Calculated properties

Formula, Space group, Case, Method, Remark, Result, measured
rhombohedral BiYO3, "R-3, #148", "(0001) face, 19.7 Å thin film", hybrid DFT (HSE06), -, calculated Eg^dir 3.735 eV, "BiYO3 (defective fluorite-type cubic, Fm-3m): smallest direct gap 3.6 eV (film, spectroscopic ellipsometry and optical transmission)"
rhombohedral ZnSnSSe, "R3m, #160", "2D form, 2-layer slab", rev-vdW-DF2, -, calculated Eg^dir 1.463 eV, -
SrYSe2F, P4/nmm, "(101) surface, 7.8 Å film", hybrid DFT (HSE06), -, calculated Eg^dir 2.175 eV, -
tetragonal In2AsSb, "I-42d, #122", "(110) face, 13.4 Å thin film", MS-B86bl, -, calculated Eg^dir 0.625 eV, "InAs0.50Sb0.50 (alloy, zinc blende, F-43m): band gap 0.11 eV (film, 5 K, magneto-infrared transmission)"
SnS2, I-42d, -, hybrid DFT (HSE06), -, calculated Eg^dir 3.142 eV, "SnS2 (CdI2 type (C6), P-3m1): smallest direct gap 2.88 eV (direct transition, optical absorption)"
orthorhombic AcBr2I, "Cmcm, #63", -, hybrid DFT (HSE06), -, calculated Eg^dir 3.917 eV; directional harmonic mean hole mass ⟨1/mh*⟩⁻¹ 0.816 m0, -
monoclinic HgCu2SiS3Se, "Cm, #8", "(010) face, 7.8 Å thin film", HSE12s+SOC, -, calculated Eg^dir 2.349 eV, -
orthorhombic ZnCaBaP2, "Cmc21, #36", "(100) face, 4.2 Å thin film", hybrid DFT (HSE06), -, calculated Eg^dir 1.533 eV, -
trigonal TiLiCsF6, "P312, #149", -, N12-SX, -, calculated Eg^dir 6.932 eV, -
cubic PtLi2H6, "Fm-3m, #225", -, hybrid DFT (HSE06), -, calculated Eg^dir 5.643 eV, -
tetragonal HfFr4Te4, "I-42m, #121", "(110) face, 5.5 Å thin film", hybrid DFT (HSE06), -, calculated Eg^dir 2.348 eV, -
HfGeN2O, Cc, "(010) surface, 6.2 Å film", DFT (LDA), "doubtful: the cells may differ in a second way, such as a distortion that only some of them made, so their differences needn't come from the stated change", calculated Eg^dir 1.989 eV, -